First-principles data

| formula | symmetry | case | functional | remark | result | lab value |
|---|---|---|---|---|---|---|
| Nb<sub>3</sub>Al<sub>8</sub> (100) | C2/m | 9.2 Å film | DFT-r2SCAN | - | D(E) averaged from about 0.2 eV below to about 0.2 eV above E<sub>F</sub> 0.408 states/eV per atom | - |
| CdHgZnS<sub>3</sub> (100) | P2<sub>1</sub> | 12.0 Å film | HISS | - | E<sub>vac</sub> − E<sub>VBM</sub> 6.8 eV | - |
| chalcopyrite MgSiAs<sub>2</sub> | I-42d | - | DFT-HSE06 | - | calculated maximum gap around the Fermi energy 1.815 eV; calculated E<sub>gap</sub> (HOMO-LUMO) 1.815 eV | optical gap = 1.83 eV (at an unstated temperature) |
| CdGeO<sub>3</sub> | C2/c | - | MACE-MPA-0 (machine-learned potential) | - | mean atomic volume 14 Å³/atom | volume = 13.41 Å³/atom (diffraction) |
| Zr<sub>6</sub>Sn<sub>2</sub>O | P4/mnc | titanium at the zirconium position (13-fold site), 1 in 24 | DFT-PBEsol | - | energy of substitution 0.4 eV | - |
| Mn6CN2 | P-31m | neutral N interstitial, 27-atom cell, from the pure elements | DFT-r2SCAN | - | defect formation enthalpy ΔH<sub>f</sub> 0.5 eV | - |
| Sr<sub>3</sub>As<sub>2</sub> (100) | Immm | 6.8 Å film | r2SCAN+SOC | doubtful: it includes the strain energy of another functional's geometry | surface energy σ 0.8 J m-2 | - |
| Ag<sub>2</sub>O<sub>3</sub> | Fdd2 | indium at the silver position, 8.33% In | DD-PBE0 | - | calculated maximum gap around the Fermi energy 1.246 eV; calculated E<sub>gap</sub> (HOMO-LUMO) 1.246 eV | - |
| Fe<sub>3</sub>O<sub>4</sub> | Fd-3m | zirconium at the iron position (4-fold site), 4.17% Zr | DFT-PBEsol | doubtful: the cells may be in different spin or electronic states, so their differences needn't come from the stated change | unit cell dimension a 8.381 Å; mean distance between the dopant and its 4 nearest neighbours 1.972 Å; change in cell volume per atom 13.02 % | - |
| Pt<sub>5</sub>AgZn<sub>6</sub> | Cmmm | neutral vacant platinum site (site 3 of 3), 36-atom cell, from the pure elements | r2SCAN+SOC | doubtful: it includes the strain energy of another functional's geometry | defect formation enthalpy ΔH<sub>f</sub> 1.4 eV | - |
| ScTlGeBr6 | P312 | (11-20) surface, 7.0 Å film | HISS+SOC | - | electron affinity χ 3.3 eV | - |
| SrAg<sub>2</sub>GaSn (010) | Imm2 | 4.5 Å film | DFT-r2SCAN | - | D(E) averaged from about 0.2 eV below to about 0.2 eV above E<sub>F</sub> 0.518 states/eV per atom | - |
| AuCu (001) | I4<sub>1</sub>/amd | 12.0 Å film | rev-vdW-DF2 | doubtful: it includes the strain energy of another functional's geometry | surface energy σ 1.4 J m-2 | - |
| Sc<sub>3</sub>InO<sub>2</sub> | Pmmn | neutral indium-on-scandium antisite defect (12-fold site), 24-atom cell, from the pure elements | DFT-HSE06 | doubtful: it includes the strain energy of another functional's geometry | defect formation enthalpy ΔH<sub>f</sub> 2.7 eV | - |
| Zr6MoW3 | Amm2 | - | PET-MAD-S 1.6 (machine-learned potential) | - | formation energy per atom 0.2 eV per atom | - |
| ordered Rb<sub>0.5</sub>Na<sub>0.5</sub>MgP | P4mm | arsenic at the phosphorus position (site 2 of 2), 25% As | DFT-HSE06 | - | calculated maximum gap around the Fermi energy 1.765 eV; calculated E<sub>gap</sub> (HOMO-LUMO) 1.765 eV | - |
| Ti<sub>2</sub>NbAl<sub>5</sub> (100) | I4/mmm | 7.8 Å film | HISS | - | D(E) averaged from about 0.2 eV below to about 0.2 eV above E<sub>F</sub> 0.421 states/eV per atom | - |
| WRu<sub>2</sub>Zn (110) | Fm-3m | 4.3 Å film | DFT-PBEsol | - | workfunction 4.9 eV | - |
| TaNb<sub>2</sub>AlB<sub>8</sub> | P6/mmm | vanadium at the tantalum position, 1 in 4 | r2SCAN+rVV10+SOC | - | D(E) averaged from about 0.4 eV below to about 0.4 eV above E<sub>F</sub> 0.258 states/eV per atom | - |
| full-Heusler MgPd<sub>2</sub>Sb | - | - | DFT-HSE06 | doubtful: it includes the strain energy of another functional's geometry | formation energy per atom -0.8 eV per atom | - |
| MnRh2Pd6 | C2/m | - | DFT-PBEsol | not the ground state | D(E) averaged from about 0.4 eV below to about 0.4 eV above E<sub>F</sub> 1.380 states/eV per atom; spin polarization P close to the Fermi level 18.68 %; maximum local spin moment 3.587 μ_B | - |
| Na<sub>3</sub>H<sub>2</sub>I (010) | Immm | 9.4 Å film | DFT-HSE06 | - | calculated min. direct gap 4.643 eV | - |
| Pd<sub>5</sub>BiSe | P4/mmm | - | DFT-HSE06 | - | D(E) averaged from about 0.4 eV below to about 0.4 eV above E<sub>F</sub> 0.454 states/eV per atom | - |
| Ga<sub>2</sub>SnI<sub>6</sub> | R3 | indium at the tin position, 1 in 4 | DFT (LDA) | - | M<sub>tot</sub> per cell 0.999 μ_B; maximum local spin moment 0.245 μ_B | - |